{"compound": "Pt4Ni4Ga", "space_group": "I4/mmm, No. 139", "method": "HSEsol", "volume [Å³ per atom]": 13.0}
{"compound": "MgLa2CrO6", "space_group": "R-3, No. 148", "system": "-1.6% (0001) biaxial strain", "method": "MACE-MPA-0 (machine-learned potential)", "volume [Å³ per atom]": 11.9}
{"compound": "SrZnO2", "space_group": "R-3m, No. 166", "system": "+1% (10-10) biaxial strain", "lab value": "unstrained SrZnO2 (Pnma): volume = 13.90 Å³/atom (diffraction)", "method": "DFT (r2SCAN)", "volume [Å³ per atom]": 19.1}
{"compound": "Mg2Al2Se5", "space_group": "P-3m1, No. 164", "system": "at 2 GPa", "method": "r²SCAN+D3(BJ)", "volume [Å³ per atom]": 22.0}
{"compound": "ZrCo6Ge4Si2", "space_group": "P-6m2, No. 187", "system": "+2% (0001) biaxial strain", "method": "DFT (r2SCAN)", "volume [Å³ per atom]": 12.9}
{"compound": "Zr3Ru3Si2Ge", "space_group": "P-62m, No. 189", "system": "P-62m-type order, 42% pairs of dissimilar atoms", "method": "DFT (PBEsol)", "volume [Å³ per atom]": 15.8}
{"compound": "In3TiSn2N2", "space_group": "P3m1", "method": "vdW-DF3-opt2", "volume [Å³ per atom]": 19.8}
{"compound": "Al4Ti3O12", "space_group": "R-3", "method": "DFT (r2SCAN)", "volume [Å³ per atom]": 9.3}